{"formula": "3R β-In2Se3", "xc": "r2SCAN+rVV10", "remark": "without LO-TO splitting", "highest zone-center phonon [cm⁻¹]": 208, "measured": "In2Se3 (3-layer polytype, R3m): highest zone-centre phonon = 250 cm⁻¹ (295 K, micro-Raman)"}
{"formula": "NaAlF4", "sg": "#166", "xc": "DFT-r2SCAN", "remark": "without LO-TO splitting", "highest zone-center phonon [cm⁻¹]": 697}